crystal, symmetry, case, lab value, functional, result
Tl2Hg3Se4, C2/c, on the r2SCAN+rVV10 structure, optical gap = 1.57 eV (at an unstated temperature), r2SCAN0, theoretical band gap Eg 2.6 eV
orthorhombic BaCoF4, Cmc2_1, -, volume = 15.02 Å³/atom (diffraction), PBE+D3, volume per atom 15 Å3/atom